We ran DFT (PBE) on rhombohedral LaFeS3 [R3m] (at 4.5 gigapascals) and found that its a-axis lattice constant is 6.388 angstrom, its c lattice constant is 7.775 angstrom, its ρ is 5.275 g/cm3 and its average nearest-neighbour interatomic distance is 2.361 angstrom. We ran DFT (PBEsol) on rhombohedral Mn2Pt2SnSb [R3m] and found that its a-axis lattice constant is 4.326 angstrom, its c lattice constant is 21.21 angstrom, its ρ is 10.73 g/cm3 and its average nearest-neighbour interatomic distance is 2.639 angstrom. When B5NP4 [Cm] (-1% uniaxial strain along [010]) is calculated with DFT (PBEsol), the a-axis lattice constant is 10.21 angstrom, the unit-cell parameter b is 3.055 angstrom, the c lattice constant is 7.551 angstrom, the ρ is 3.110 g/cm3, the average nearest-neighbour interatomic distance is 1.805 angstrom and the shortest P nearest-neighbour distance is 1.906 angstrom. When Zn2BiBr [R-3m] (at 2 GPa) is calculated with DFT (PBE), the a-axis lattice constant is 4.055 angstrom, the c lattice constant is 20.58 angstrom, the ρ is 7.135 g/cm3, the average nearest-neighbour interatomic distance is 2.871 angstrom and the average nearest-neighbor distance at the 6-coordinate Zn site is 2.903 angstrom. We ran DFT (PBEsol) on Hf3ZrO8 [Pmm2] (+0.8% biaxial strain in the (100) plane) and found that its a-axis lattice constant is 3.539 angstrom, its unit-cell parameter b is 7.178 angstrom, its c lattice constant is 5.183 angstrom, its ρ is 9.519 g/cm3, its average nearest-neighbour interatomic distance is 2.057 angstrom and its shortest O nearest-neighbour distance is 2.050 angstrom. When Ni2GeSi [Pmm2] (-1% biaxial strain in the (001) plane) is calculated with DFT (PBEsol), the a-axis lattice constant is 3.129 angstrom, the unit-cell parameter b is 3.181 angstrom, the c lattice constant is 4.785 angstrom, the ρ is 7.604 g/cm3, the average nearest-neighbour interatomic distance is 2.354 angstrom and the shortest Ni nearest-neighbour distance is 2.322 angstrom. When Mg2CdZnO4 [Pm] (+2% biaxial strain in the (001) plane) is calculated with DFT (PBEsol), the a-axis lattice constant is 5.433 angstrom, the unit-cell parameter b is 3.391 angstrom, the c lattice constant is 5.690 angstrom, the ρ is 4.600 g/cm3, the average nearest-neighbour interatomic distance is 2.004 angstrom and the shortest Mg nearest-neighbour distance is 1.942 angstrom. When cubic Ba2ZrSnO6 [Fm-3m] is calculated with DFT (PBE), the a-axis lattice constant is 8.417 angstrom, the ρ is 6.466 g/cm3 and the average nearest-neighbour interatomic distance is 2.277 angstrom. When Ta2Nb3N5 [C2/m] is calculated with r2SCAN meta-GGA, the a-axis lattice constant is 10.35 angstrom, the unit-cell parameter b is 3.083 angstrom, the c lattice constant is 7.884 angstrom, the ρ is 10.96 g/cm3, the average nearest-neighbour interatomic distance is 2.157 angstrom and the β angle of the conventional unit cell is 121.2 °. We ran DFT (PBEsol) on a 2D sheet of MnFeBr4 (+4% in-plane uniaxial strain perpendicular to the shortest lattice vector) and found that its a-axis lattice constant is 3.679 angstrom, its unit-cell parameter b is 6.736 angstrom, its average nearest-neighbour interatomic distance is 2.611 angstrom, its thickness between the outermost atoms is 2.948 angstrom, its shortest Br nearest-neighbour distance is 2.587 angstrom and its largest Br–ligand distance in the first coordination shell is 2.706 angstrom. When K6TaNbSe16 [C2] (-2% biaxial strain in the (001) plane) is calculated with DFT (PBE), the a-axis lattice constant is 13.15 angstrom, the unit-cell parameter b is 8.421 angstrom, the c lattice constant is 13.72 angstrom, the ρ is 3.931 g/cm3, the average nearest-neighbour interatomic distance is 2.640 angstrom and the shortest Nb nearest-neighbour distance is 2.666 angstrom. When FeSb [P63/mmc] (no spin) is calculated with DFT (PBE), the a-axis lattice constant is 3.964 angstrom, the c lattice constant is 5.026 angstrom, the ρ is 8.626 g/cm3 and the average nearest-neighbour interatomic distance is 2.562 angstrom. When FeSb (NiAs type, P63/mmc) is measured, a = 4.072, c = 5.14 Å (298 K). When FeSb (hexagonal, P63/mmc) is measured, the density is 8.05 g/cm³ (X-ray diffraction). When orthorhombic SnGeSSe [Pmc21] ((001)-plane biaxial strain: -1%) is calculated with rev-vdW-DF2, the a-axis lattice constant is 3.875 angstrom, the unit-cell parameter b is 4.449 angstrom, the c lattice constant is 11.04 angstrom, the ρ is 5.274 g/cm3, the average nearest-neighbour interatomic distance is 2.571 angstrom and the shortest Ge nearest-neighbour distance is 2.499 angstrom. We ran PBE+D3(BJ) on monoclinic ZrPtS4 [P2/m] ((100)-plane biaxial strain: -0.8%) and found that its a-axis lattice constant is 5.663 angstrom, its unit-cell parameter b is 3.580 angstrom, its c lattice constant is 5.779 angstrom, its ρ is 5.885 g/cm3, its average nearest-neighbour interatomic distance is 2.446 angstrom and its shortest Zr nearest-neighbour distance is 2.540 angstrom. We ran DFT (PBEsol) on tetragonal Hf2SnSiO8 [I-4m2] and found that its a-axis lattice constant is 6.711 angstrom, its c lattice constant is 6.367 angstrom, its ρ is 7.316 g/cm3 and its average nearest-neighbour interatomic distance is 1.842 angstrom. We ran DFT (PBE) on TiNb [R-3m] and found that its a-axis lattice constant is 2.945 angstrom, its c lattice constant is 14.37 angstrom, its ρ is 6.499 g/cm3 and its average nearest-neighbour interatomic distance is 2.937 angstrom. We ran DFT (PBEsol) on fcc Re and found that its a-axis lattice constant is 3.880 angstrom, its ρ is 21.18 g/cm3 and its average nearest-neighbour interatomic distance is 2.743 angstrom. In the lab, Re (hcp, P63/mmc) shows a density of 21.1 g/cm³. We ran r2SCAN meta-GGA on monoclinic GeSi3C3Sn [Cm] ((100)-plane biaxial strain: +0.5%) and found that its a-axis lattice constant is 11.06 angstrom, its unit-cell parameter b is 3.381 angstrom, its c lattice constant is 6.050 angstrom, its ρ is 4.638 g/cm3, its average nearest-neighbour interatomic distance is 1.986 angstrom and its shortest Ge nearest-neighbour distance is 2.277 angstrom. We ran PBE+D3(BJ) on trigonal ordered GaSe0.5S0.5 [P-3m1] and found that its a-axis lattice constant is 3.680 angstrom, its c lattice constant is 15.66 angstrom, its ρ is 4.529 g/cm3 and its average nearest-neighbour interatomic distance is 2.408 angstrom. When monoclinic PtCoNi2Si4 [Pm] ([010] axis strained uniaxially by -1.6%) is calculated with DFT (PBEsol), the a-axis lattice constant is 5.242 angstrom, the unit-cell parameter b is 3.304 angstrom, the c lattice constant is 5.754 angstrom, the ρ is 8.059 g/cm3, the average nearest-neighbour interatomic distance is 2.287 angstrom and the shortest Si nearest-neighbour distance is 2.228 angstrom. When tetragonal EuCo2Si2 [I4/mmm] is calculated with DFT (PBE), the a-axis lattice constant is 3.915 angstrom, the c lattice constant is 10.04 angstrom, the ρ is 7.039 g/cm3, the average nearest-neighbour interatomic distance is 2.439 angstrom, the shortest Si nearest-neighbour distance is 2.280 angstrom and the largest Si–ligand distance in the first coordination shell is 2.280 angstrom. As measured, EuCo2Si2 (I4/mmm) has a = 3.913, c = 9.825 Å (30 K, synchrotron powder diffraction). When rhombohedral BiSbTe3 [R3m] (at 4.5 gigapascals) is calculated with PBE+D3(BJ), the a-axis lattice constant is 4.211 angstrom, the c lattice constant is 29.08 angstrom, the ρ is 7.961 g/cm3, the average nearest-neighbour interatomic distance is 3.010 angstrom, the shortest Bi nearest-neighbour distance is 3.020 angstrom and the largest Bi–ligand distance in the first coordination shell is 3.154 angstrom. When trigonal ordered Si1.5Sn0.5C [P3m1] (at 6 gigapascals) is calculated with rev-vdW-DF2, the a-axis lattice constant is 3.041 angstrom, the c lattice constant is 10.43 angstrom, the ρ is 4.512 g/cm3, the average nearest-neighbour interatomic distance is 2.004 angstrom, the shortest C nearest-neighbour distance is 1.861 angstrom and the largest C–ligand distance in the first coordination shell is 1.896 angstrom. We ran DFT (PBEsol) on tetragonal Sr2TiNbO6 [I4/m] ((001)-plane biaxial strain: -1.5%) and found that its a-axis lattice constant is 5.495 angstrom, its c lattice constant is 8.023 angstrom, its ρ is 5.647 g/cm3, its average nearest-neighbour interatomic distance is 2.092 angstrom, its shortest Ti nearest-neighbour distance is 1.948 angstrom and its largest Ti–ligand distance in the first coordination shell is 1.997 angstrom.